Formula & Space group & Case & Functional & Remark & Formation energy [eV per atom] & measured \\
\hline
Ag2CuAsSe4 & No. 40 & - & PET-MAD-S 1.6 (machine-learned potential) & - & -0.1 & - \\
AgLuTe2 & R-3m & - & r2SCAN & - & -1.0 & - \\
Ag3Cu2NiBi2 & R3m & - & PBEsol & - & 0.2 & - \\
BaSbH & P1 & - & AM05 & doubtful: it includes the strain energy of another functional's geometry & -0.7 & - \\
MgCdHgSe3 & C2221 & - & PBEsol & - & -0.6 & - \\
Sc6AlGaN8 & No. 5 & - & PET-OMAD-S (machine-learned potential) & - & -1.7 & - \\
La3TaSe7 & No. 63 & - & r2SCAN+rVV10 & doubtful: it includes the strain energy of another functional's geometry & -1.8 & - \\
Zr3PtNiAgAl3 & No. 189 & - & LDA & doubtful: it includes the strain energy of another functional's geometry & -0.7 & - \\
In4NP2As & No. 6 & - & PBEsol & - & -0.1 & - \\
LiSeAsS & No. 8 & - & PBEsol & - & -0.6 & - \\
FeSb2O6 & No. 162 & P-31m chemical order, 33% hetero-pairs & PBEsol & doubtful & -1.3 & - \\
Na2UO4 (sodium monouranate) & No. 65 & - & r2SCAN+D3(BJ) & - & -2.8 & Na2UO4 (Pbam): formation enthalpy -1890 kJ/mol (298.15 K, solution calorimetry) \\
Ba2GaNbO6 & No. 225 & - & HSE06 & - & -2.8 & - \\
Sb3AsTe3 & No. 166 & - & LDA & doubtful: it includes the strain energy of another functional's geometry & -0.1 & - \\
LaInWO6 & P312 & - & PBEsol & - & -2.5 & - \\
Ta7Ni6 & R-3m & - & PET-OMat-S (machine-learned potential) & - & -0.3 & - \\
C17H10N5O8S4 & No. 2 & - & HSE06+D3(BJ) & doubtful: it includes the strain energy of another functional's geometry & -0.1 & - \\
LiCdPS4 & No. 82 & - & SevenNet-0 (machine-learned potential) & - & -0.6 & - \\
YCuCoP2 & I-4m2 & - & HSE06 & doubtful: it includes the strain energy of another functional's geometry & -0.8 & - \\
Hf4TiPt3 & No. 65 & - & GAM & - & -0.5 & - \\
MgCd2Zn2O5 & No. 21 & - & r2SCAN & - & -1.7 & - \\
Ag12Bi3Sn & No. 123 & - & r2SCAN & - & 0.1 & - \\
SbTeSe4 & No. 5 & - & HSE06+D3(BJ) & doubtful: it includes the strain energy of another functional's geometry & 0.0 & - \\
PbBeZn2Se4 & No. 156 & - & PBEsol & - & -0.5 & - \\